DFT results

DFT-PBEsol predicts that neutral Ge on the Ti site (14-fold site) in Ti$_{5}$GeSi$_{2}$ (Fmmm, No. 69) (32-atom supercell, elemental reference states) (remark: doubtful: it relaxed to a cell whose proportions differ from the given one's by over 8%) has a formation enthalpy of 1.80 eV.
DFT-r2SCAN gives Y$_{3}$Au$_{4}$Si$_{4}$ (Immm, No. 71) a density of states N(E) averaged over approximately E$_{F}$ ± 0.4 eV of 0.329 states/eV per atom.
DFT (LDA) predicts that the (311) surface of fcc Ir (Fm-3m) (10.4 Å film) (remark: doubtful: it includes the strain energy of another functional's geometry) has a surface energy σ of 3.50 J m-2.
DFT-HSE06 predicts that a 2D slab of Sn$_{2}$Te$_{2}$Se (R$\bar{3}$m, No. 166) (layer number N = 1) has a work function φ of 4.87 eV.
DFT-PBEsol gives the (100) surface of PdNiP (P4/nmm) (14.3 Å film) a surface energy σ of 1.04 J m-2.
DFT (LDA) predicts that a (101) slab of IrNi$_{5}$Zn$_{4}$ (P4/mmm, No. 123) (thickness t = 7.8 Å) has a calculated energy band gap of 0.00 eV.
Measurements on In0.8Ga0.2As (alloy, zinc blende, F-43m) find a band gap of 0.55 eV (film, 77 K, photoluminescence). DFT-HSE06 gives the (11-20) surface of In4GaAs5 (R3m) (4.2 Å film) a calculated energy band gap of 2.22 eV.
r2SCAN+D3(BJ) gives VS$_{2}$N$_{3}$Cl$_{2}$ (P$\bar{1}$, No. 2) a calculated energy band gap of 0.81 eV.